Calculated properties

compound, space group, theory, result, experiment
Pb2ZrTiO6, "P4mm, #99", r2SCAN, peak center of the strongest Raman line 140 1/cm; % of total integrated Raman intensity in the dominant peak 28; scattering efficiency of the strongest Raman line 970 ×10⁻⁹ per cm per sr; spectrally integrated Raman efficiency (all bands) 3500 ×10⁻⁹ per cm per sr; average electronic contribution to the dielectric constant 5.91, "PbZr0.5Ti0.5O3 (perovskite, P4mm): electronic permittivity = 5.64 (film, spectroscopic ellipsometry)"
SnV4O12, "C2, #5", r2SCAN, peak center of the strongest Raman line 1041 1/cm; % of total integrated Raman intensity in the dominant peak 11; scattering efficiency of the strongest Raman line 130 ×10⁻⁹ per cm per sr; spectrally integrated Raman efficiency (all bands) 1100 ×10⁻⁹ per cm per sr; average electronic contribution to the dielectric constant 3.78, -
BaSrZnAs2, Cmc21, r2SCAN+rVV10 and r2SCAN, peak center of the strongest Raman line 92 1/cm; % of total integrated Raman intensity in the dominant peak 13; scattering efficiency of the strongest Raman line 910 ×10⁻⁹ per cm per sr; spectrally integrated Raman efficiency (all bands) 7100 ×10⁻⁹ per cm per sr; average electronic contribution to the dielectric constant 9.48, -
ZnAl2S4, Fd-3m, r2SCAN, peak center of the strongest Raman line 132 1/cm; % of total integrated Raman intensity in the dominant peak 57; scattering efficiency of the strongest Raman line 42 ×10⁻⁹ per cm per sr; spectrally integrated Raman efficiency (all bands) 74 ×10⁻⁹ per cm per sr; average electronic contribution to the dielectric constant 5.80, -
CaMgTi2O6, "R3, #146", r2SCAN, peak center of the strongest Raman line 342 1/cm; % of total integrated Raman intensity in the dominant peak 14; scattering efficiency of the strongest Raman line 110 ×10⁻⁹ per cm per sr; spectrally integrated Raman efficiency (all bands) 830 ×10⁻⁹ per cm per sr; average electronic contribution to the dielectric constant 4.42, -
Ba4BiSbO, "I4mm, #107", r2SCAN+rVV10 and r2SCAN, peak center of the strongest Raman line 70 1/cm; % of total integrated Raman intensity in the dominant peak 35; scattering efficiency of the strongest Raman line 1200 ×10⁻⁹ per cm per sr; spectrally integrated Raman efficiency (all bands) 3600 ×10⁻⁹ per cm per sr; average electronic contribution to the dielectric constant 8.36, -
superfluorous phase B (Mg10Si3O14F4), -, r2SCAN, peak center of the strongest Raman line 692 1/cm; % of total integrated Raman intensity in the dominant peak 18; scattering efficiency of the strongest Raman line 5.1 ×10⁻⁹ per cm per sr; spectrally integrated Raman efficiency (all bands) 28 ×10⁻⁹ per cm per sr; average electronic contribution to the dielectric constant 2.67, -
21R-SiC, -, r2SCAN, peak center of the strongest Raman line 791 1/cm; % of total integrated Raman intensity in the dominant peak 32; scattering efficiency of the strongest Raman line 47 ×10⁻⁹ per cm per sr; spectrally integrated Raman efficiency (all bands) 150 ×10⁻⁹ per cm per sr; average electronic contribution to the dielectric constant 6.60, SiC (F-43m): electronic permittivity = 6.52
MgCd3Te4, "P-43m, #215", r2SCAN+rVV10 and r2SCAN, peak center of the strongest Raman line 136 1/cm; % of total integrated Raman intensity in the dominant peak 53; scattering efficiency of the strongest Raman line 74 ×10⁻⁹ per cm per sr; spectrally integrated Raman efficiency (all bands) 140 ×10⁻⁹ per cm per sr; average electronic contribution to the dielectric constant 6.69, -
Sc3GaO6, "R-3, #148", r2SCAN, peak center of the strongest Raman line 345 1/cm; % of total integrated Raman intensity in the dominant peak 16; scattering efficiency of the strongest Raman line 68 ×10⁻⁹ per cm per sr; spectrally integrated Raman efficiency (all bands) 430 ×10⁻⁹ per cm per sr; average electronic contribution to the dielectric constant 4.18, -
BaBr2F8, "I-4, #82", r2SCAN, peak center of the strongest Raman line 534 1/cm; % of total integrated Raman intensity in the dominant peak 24; scattering efficiency of the strongest Raman line 200 ×10⁻⁹ per cm per sr; spectrally integrated Raman efficiency (all bands) 840 ×10⁻⁹ per cm per sr; average electronic contribution to the dielectric constant 2.53, -
B3 AlP, -, r2SCAN, peak center of the strongest Raman line 439 1/cm; % of total integrated Raman intensity in the dominant peak 100; scattering efficiency of the strongest Raman line 210 ×10⁻⁹ per cm per sr; spectrally integrated Raman efficiency (all bands) 210 ×10⁻⁹ per cm per sr; average electronic contribution to the dielectric constant 7.33, "electronic permittivity = 7.5 (sphalerite, derived from refractive index measurements)"
AlSe, P-6m2, r2SCAN+rVV10 and r2SCAN, peak center of the strongest Raman line 135 1/cm; % of total integrated Raman intensity in the dominant peak 79; scattering efficiency of the strongest Raman line 2400 ×10⁻⁹ per cm per sr; spectrally integrated Raman efficiency (all bands) 3000 ×10⁻⁹ per cm per sr; average electronic contribution to the dielectric constant 5.94, -
Sr2ZnGe2O7 melilite, -, r2SCAN, peak center of the strongest Raman line 770 1/cm; % of total integrated Raman intensity in the dominant peak 39; scattering efficiency of the strongest Raman line 95 ×10⁻⁹ per cm per sr; spectrally integrated Raman efficiency (all bands) 240 ×10⁻⁹ per cm per sr; average electronic contribution to the dielectric constant 3.06, -
KAs, P212121, r2SCAN+rVV10 and r2SCAN, peak center of the strongest Raman line 122 1/cm; % of total integrated Raman intensity in the dominant peak 13; scattering efficiency of the strongest Raman line 340 ×10⁻⁹ per cm per sr; spectrally integrated Raman efficiency (all bands) 2700 ×10⁻⁹ per cm per sr; average electronic contribution to the dielectric constant 6.52, -
CaB5O7F3, "Cmc21, #36", r2SCAN, peak center of the strongest Raman line 106 1/cm; % of total integrated Raman intensity in the dominant peak 13; scattering efficiency of the strongest Raman line 7.1 ×10⁻⁹ per cm per sr; spectrally integrated Raman efficiency (all bands) 53 ×10⁻⁹ per cm per sr; average electronic contribution to the dielectric constant 2.36, -
Al8SiO14, "Pmc21, #26", r2SCAN, peak center of the strongest Raman line 60 1/cm; % of total integrated Raman intensity in the dominant peak 10; scattering efficiency of the strongest Raman line 7.1 ×10⁻⁹ per cm per sr; spectrally integrated Raman efficiency (all bands) 69 ×10⁻⁹ per cm per sr; average electronic contribution to the dielectric constant 2.64, -
orpiment (As2S3), -, r2SCAN+rVV10 and r2SCAN, peak center of the strongest Raman line 359 1/cm; % of total integrated Raman intensity in the dominant peak 28; scattering efficiency of the strongest Raman line 3000 ×10⁻⁹ per cm per sr; spectrally integrated Raman efficiency (all bands) 11000 ×10⁻⁹ per cm per sr; average electronic contribution to the dielectric constant 6.88, electronic permittivity = 7.5
ilmenite ZnSnO3, -, r2SCAN, peak center of the strongest Raman line 633 1/cm; % of total integrated Raman intensity in the dominant peak 67; scattering efficiency of the strongest Raman line 350 ×10⁻⁹ per cm per sr; spectrally integrated Raman efficiency (all bands) 510 ×10⁻⁹ per cm per sr; average electronic contribution to the dielectric constant 4.25, -
natrotantite (Na2Ta4O11), -, r2SCAN, peak center of the strongest Raman line 179 1/cm; % of total integrated Raman intensity in the dominant peak 19; scattering efficiency of the strongest Raman line 140 ×10⁻⁹ per cm per sr; spectrally integrated Raman efficiency (all bands) 720 ×10⁻⁹ per cm per sr; average electronic contribution to the dielectric constant 4.76, -
Ba3Pb2(BO3)3Br, "C2221, #20", r2SCAN, peak center of the strongest Raman line 199 1/cm; % of total integrated Raman intensity in the dominant peak 15; scattering efficiency of the strongest Raman line 78 ×10⁻⁹ per cm per sr; spectrally integrated Raman efficiency (all bands) 530 ×10⁻⁹ per cm per sr; average electronic contribution to the dielectric constant 3.68, -
SrSc2S4, "Pnma, #62", r2SCAN, peak center of the strongest Raman line 329 1/cm; % of total integrated Raman intensity in the dominant peak 12; scattering efficiency of the strongest Raman line 190 ×10⁻⁹ per cm per sr; spectrally integrated Raman efficiency (all bands) 1500 ×10⁻⁹ per cm per sr; average electronic contribution to the dielectric constant 6.46, -
γ-AlO(OH), "Cmc21, #36", r2SCAN+rVV10 and r2SCAN, peak center of the strongest Raman line 3048 1/cm; % of total integrated Raman intensity in the dominant peak 45; scattering efficiency of the strongest Raman line 52 ×10⁻⁹ per cm per sr; spectrally integrated Raman efficiency (all bands) 120 ×10⁻⁹ per cm per sr; average electronic contribution to the dielectric constant 2.74, -
BaTi2O5, C2, r2SCAN, peak center of the strongest Raman line 566 1/cm; % of total integrated Raman intensity in the dominant peak 8; scattering efficiency of the strongest Raman line 340 ×10⁻⁹ per cm per sr; spectrally integrated Raman efficiency (all bands) 4100 ×10⁻⁹ per cm per sr; average electronic contribution to the dielectric constant 4.89, -
AgGaSiS4, "I-4, #82", r2SCAN, peak center of the strongest Raman line 292 1/cm; % of total integrated Raman intensity in the dominant peak 53; scattering efficiency of the strongest Raman line 1300 ×10⁻⁹ per cm per sr; spectrally integrated Raman efficiency (all bands) 2400 ×10⁻⁹ per cm per sr; average electronic contribution to the dielectric constant 5.46, -
Zn2Si2SbAs3, "C2, #5", r2SCAN, peak center of the strongest Raman line 199 1/cm; % of total integrated Raman intensity in the dominant peak 21; scattering efficiency of the strongest Raman line 2400 ×10⁻⁹ per cm per sr; spectrally integrated Raman efficiency (all bands) 12000 ×10⁻⁹ per cm per sr; average electronic contribution to the dielectric constant 12.06, -
MgHfRh2, "Fm-3m, #225", r2SCAN, peak center of the strongest Raman line 182 1/cm, -
BeCN2, "I-42d, #122", r2SCAN, peak center of the strongest Raman line 1384 1/cm; % of total integrated Raman intensity in the dominant peak 52; scattering efficiency of the strongest Raman line 270 ×10⁻⁹ per cm per sr; spectrally integrated Raman efficiency (all bands) 520 ×10⁻⁹ per cm per sr; average electronic contribution to the dielectric constant 3.51, -
AgAlSiO4, "I-4, #82", r2SCAN, peak center of the strongest Raman line 403 1/cm; % of total integrated Raman intensity in the dominant peak 33; scattering efficiency of the strongest Raman line 32 ×10⁻⁹ per cm per sr; spectrally integrated Raman efficiency (all bands) 95 ×10⁻⁹ per cm per sr; average electronic contribution to the dielectric constant 2.83, -
NH4LiPO3F, "P21/c, #14", r2SCAN+rVV10 and r2SCAN, peak center of the strongest Raman line 3211 1/cm; % of total integrated Raman intensity in the dominant peak 16; scattering efficiency of the strongest Raman line 43 ×10⁻⁹ per cm per sr; spectrally integrated Raman efficiency (all bands) 270 ×10⁻⁹ per cm per sr; average electronic contribution to the dielectric constant 2.32, -
Na3RuH7, "P42/mnm, #136", r2SCAN, peak center of the strongest Raman line 2082 1/cm; % of total integrated Raman intensity in the dominant peak 38; scattering efficiency of the strongest Raman line 500 ×10⁻⁹ per cm per sr; spectrally integrated Raman efficiency (all bands) 1300 ×10⁻⁹ per cm per sr; average electronic contribution to the dielectric constant 3.20, -
LiBrO4·3H2O, P63mc, r2SCAN+rVV10 and r2SCAN, peak center of the strongest Raman line 816 1/cm; % of total integrated Raman intensity in the dominant peak 37; scattering efficiency of the strongest Raman line 230 ×10⁻⁹ per cm per sr; spectrally integrated Raman efficiency (all bands) 610 ×10⁻⁹ per cm per sr; average electronic contribution to the dielectric constant 2.46, -